Simulation summary

intermetallic Ba3ZnGa [Cmcm] | linear response in PBEsol | electron-phonon coupling constant: 0.37
barium selenide (BaSe3) [P-42_1m] | DD-RSH-CAM with spin-orbit coupling | calculated Eg: 2.1 eV; vs observed: band gap = 1.6 eV (powder, optical absorption edge)
zinc-blende AlAs | a thermal average over PBEsol's bands (fitted to HSE06's) | electron conductivity mass m*c from the HSE06 band structure: 0.326 m_0
Sn4SbSe7 [Cm] | r²SCAN+rVV10 | volumetric mass density: 5.90 g cm⁻³ | energy above the convex hull of competing phases: 39 meV per atom | cohesion energy: 3.35 eV/atom | DOS at the Fermi level: 0.29 per eV per atom
Ni2GaS3 [Cc], (13-1) surface, no spin | GGA-PBEsol | specific surface energy: 0.6 J m-2
tantalum carbide (Ta3C2) [P-3m1], (0001) surface plane | r²SCAN | specific surface energy: 2.6 J m-2
Mg2ZnSeS2 [Cmc2_1] | r²SCAN | calculated Eg: 3.4 eV
LiSiS2 [P2/m] | HSE | calculated Eg: 2.9 eV
HgAsP [R3m] | r²SCAN+rVV10 | formation energy per atom: 0.1 eV/atom
bismuth indium telluride (Bi4InTe7) [P-3m1] | r²SCAN+rVV10, for the best-conducting or the mean polarisation (remark: above a zero of ε1 at 0.20 eV that is too damped to count) | Epl of the lowest plasmon mode (best-conducting or average polarization): 16.19 eV
Th2C2Te [C2/c] | r²SCAN | MFP below which phonons contribute 50% of κ_lat at 300 K (r²SCAN, BTE): 29.6 nm | four-phonon contribution to the total scattering rate of heat-carrying phonons at 300 K (BTE, r2SCAN): 9.0 %
intermetallic Ce3Pt4 [R-3] | r²SCAN (remark: the magnetic order is undecided) | maximum magnetic moment on an individual atom: 0.86 μB | μ0M: 0.22 T | unsigned degree of spin polarisation at EF: 62 % | energy by which FM order is favored over the best competing order: 4 meV per magnetic atom
Ge2WO5 [P2_1/c] | r²SCAN+rVV10 | total magnetic moment per atom: 0.0 Bohr magnetons per atom
indium chromium oxide (In3CrO6) [R-3] | r²SCAN+U | volumetric mass density: 6.68 g cm⁻³ | energy above the convex hull of competing phases: 13 meV per atom
magnesium cadmium sulfide (MgCd2S3) [Cmc2_1] | a thermal average over PBEsol's bands (fitted to HSE06's, with spin-orbit coupling) | conductivity effective mass of holes from the HSE06 band structure: 1.630 m_0
zircon-type ScPO4 [I41/amd] | HSE | V/N: 10 Å³/atom; vs observed: volume = 10.50 Å³/atom (diffraction)
Cs2SiSe4 [C2/m] | HSE | calculated smallest valence-to-conduction band separation at the same k-point: 2.97 eV
aluminum tantalum oxide (AlTa2O6) [Cmmm] | r²SCAN | volumetric mass density: 8.35 g cm⁻³ | energy above the convex hull of competing phases: 41 meV per atom | cohesion energy: 7.12 eV/atom
GaTa4Te4Se4 [F-43m] | r²SCAN | volumetric mass density: 8.17 g cm⁻³ | energy above the convex hull of competing phases: -7 meV per atom | cohesion energy: 4.83 eV/atom | DOS at the Fermi level: 0.71 per eV per atom
NaB3H8 [Pmn2_1] | r²SCAN+rVV10 | shear elastic modulus: 10 GPa | modulus of elasticity: 26 GPa
ZnIn2Se4 [I-4] | r²SCAN+rVV10 | volumetric mass density: 5.41 g cm⁻³ | energy above the convex hull of competing phases: -19 meV per atom | cohesion energy: 3.28 eV/atom; vs observed: density = 5.443 g/cm³ (tetragonal, calculated from measured lattice constants)
ordered Mg0.8Cd0.2Se [I-4], temperature: 600, bands: hse06, carriers: electrons, doping: 19 | strained cells' levels (r²SCAN, without spin-orbit coupling) | deformation potential constant E1 for electrons: 3.1 eV
Cu2MgSiTeSe3 [Cm] | r²SCAN | lattice contribution to the thermal conductivity at 300 K, maximized over direction (Boltzmann equation, r2SCAN functional): 4.72 W/m·K
strontium niobium oxide (Sr3Nb4O12) [Im-3m] | r²SCAN | V/N: 13 Å³/atom